Experimentally, AgAlO2 (Pna21) has an optical gap of 2.8 eV (give or take 0.1, at an unstated temperature, by diffuse reflectance, on a powder). Calculations on the silver aluminum oxide AgAlO2 (P3m1) with r²SCAN yield a calculated energy band gap of 0.00 eV.
Calculations on the gadolinium nickel carbide Gd4Ni3C5 (C2/m) with PBE+U yield a V/N of 15.2 Å³/atom.
Calculations on C2HfSi (P63mc) (+3% uniaxial strain along [11-20], other dimensions held) with HSE06@PBE yield a calculated minimum direct band gap of 1.996 eV.
Calculations on the silver copper chromium oxide AgCuCr2O4 (C2/m) with r²SCAN (remark: doubtful: it includes the strain energy of another functional's geometry) yield an enthalpy of formation of -1.71 eV atom⁻¹.
Calculations on intermetallic TiNbCo4 (F-43m) with MACE-MPA-0 (machine-learned potential) yield a polycrystalline shear modulus in the Voigt-Reuss-Hill approximation of 67.00 GPa, a Hill-averaged Young's modulus of 181.1 GPa, a C11 of 278.5 GPa, a C12 of 165.1 GPa and a C44 of 74.90 GPa.
With GGA-PBE, we obtain for the barium indium niobium oxide Ba2InNbO6 (P4/mmm) (+1% biaxial strain in the (001) plane) a strain energy of 2.323 meV/atom and a mean in-plane stress σ∥ (positive = tensile) of 2.755 GPa.
Calculations on In2SbAs (P-4m2) (+3% biaxial strain in the (001) plane) with DFT-LDA (remark: doubtful) yield a strain energy of 10.40 meV/atom.
Calculations on Ge3O8Si (P2) (-1% biaxial strain in the (001) plane) with GGA-PBE yield a V/N of 9.0 Å³/atom.
Measurements on Ge2In2O7 (C2/m) find a volume of 12.73 Å³/atom (300 K, diffraction). With GGA-PBEsol, we obtain for thortveitite-type Ge2In2O7 a V/N of 13.0 Å³/atom.
With GGA-PBE, we obtain for the tantalum indium sulfide TaInS2 (P63/mmc) an enthalpy of formation of -0.88 eV atom⁻¹.
With GGA-PBEsol, we obtain for the lithium cobalt nickel oxide Li2CoNiO4 (C2/m) a magnetization M of 0.12 Bohr magnetons per atom.
With SevenNet-0 (machine-learned potential), we obtain for the iridium vanadium oxide IrVO3 (R3c) (remark: not the ground state) an incompressibility of 212 GPa.
Calculations on S2Se2SnTi (P2/m) with PBE+D3(BJ) yield a near-Fermi-level density of states (DOS, window half-width ≈ 0.2 eV) of 0.252 states/eV per atom.
Calculations on C3HfN3Ti5 (Pm) with PET-OMat-S (machine-learned potential) (remark: without LO-TO splitting) yield a highest-frequency Γ mode without LO–TO splitting of 702 1/cm.
With GGA-PBE, we obtain for the hafnium niobium oxide HfNbO4 (Cmmm) a calculated energy band gap of 0.00 eV.
With GFN1-xTB (tight binding), we obtain for the zirconium sulfide ZrS2 (P21/c) (+1.6% biaxial strain in the (010) plane) a V/N of 21.4 Å³/atom.
In the lab, Fe3P (I-4) shows an ordered moment of 1.83 μB (for Fe, neutron diffraction). Calculations on schreibersite (Fe3P) with GGA-PBEsol yield a near-Fermi-level density of states (DOS, window half-width ≈ 0.4 eV) of 0.964 states/eV per atom, a spin polarisation near the Fermi level of -21.14 % and a maximum spin magnetic moment on a single atom of 2.050 μ_B.
Calculations on GeNi4Si3 (Pm) (-0.75% biaxial strain in the (010) plane) with PET-OMat-S (machine-learned potential) yield a strain energy of 0.319 meV/atom and a mean in-plane stress σ∥ (positive = tensile) of -0.541 GPa.
With SevenNet-l3i5 (machine-learned potential), we obtain for the cadmium zinc tin oxide Cd3ZnSn2O8 (Pm) an enthalpy of formation of -1.34 eV atom⁻¹.
With r²SCAN, we obtain for Ga2B3N3P2 (Cm) a V/N of 10.3 Å³/atom.
Calculations on intermetallic In2Al5 (R-3m) (+2.4% uniaxial strain along [11-20]) with GGA-PBE yield a V/N of 20.0 Å³/atom.
With rSCAN, we obtain for the titanium tantalum niobium nitride TiTaNbN3 (Imm2) (+2.4% biaxial strain in the (010) plane) a near-Fermi-level density of states (DOS, window half-width ≈ 0.2 eV) of 0.322 states/eV per atom.
Calculations on Ge2O8PbSi (C2) with optB88-vdW yield a calculated energy band gap of 1.63 eV.
With GGA-PBE, we obtain for the thallium yttrium gold chloride Tl2YAuCl6 (Fm-3m) a crystallographic density Dx of 4.921 g cm⁻³, an average nearest-neighbor distance of 2.867 Å, a lattice parameter along the a axis of 10.70 Å and a mean bond length between the Tl site and its 12 nearest neighbours of 3.783 Å.
With PET-MAD-S 1.6 (machine-learned potential), we obtain for CGe3Ta4 (P-43m) (remark: without LO-TO splitting) a highest-frequency Γ mode without LO–TO splitting of 552 1/cm.
Calculations on the yttrium scandium gallium nitride Y2ScGaN4 (R3m) with HSE03 yield a calculated minimum direct band gap of 2.208 eV.
In experiments on SnO (P4/nmm), the smallest direct gap is 2.5 eV. Calculations on the tin oxide SnO (Cmce) with DFT-LDA yield a calculated minimum direct band gap of 1.591 eV.
With MACE-MPA-0 (machine-learned potential), we obtain for BaO6SrTiZr (Pmm2) (+3% biaxial strain in the (001) plane) a strain energy of 21.11 meV/atom and a mean in-plane stress σ∥ (positive = tensile) of 7.704 GPa.
Measurements on unstrained MgO (Fm-3m) find a volume of 9.35 Å³/atom (300 K, diffraction). With PET-OMat-S (machine-learned potential), we obtain for wurtzite MgO (+2% biaxial strain in the (11-20) plane) a V/N of 12.5 Å³/atom.
With DFT-LDA, we obtain for the lithium tantalum niobium oxide Li2TaNbO6 (R-3) (+2.4% uniaxial strain along [0001]) a calculated minimum direct band gap of 3.035 eV.
Calculations on the indium gallium sulfide InGaS2 (P4/mmm) with DFT-LDA yield a V/N of 19.3 Å³/atom.
Experiment gives unstrained AsGa2P (alloy, F-43m) a band gap of 2.0 eV (300 K). Calculations on AsGa2P (P3m1) (on the lattice of Al2PAs) with PBE0@PBE yield a calculated energy band gap of 2.22 eV.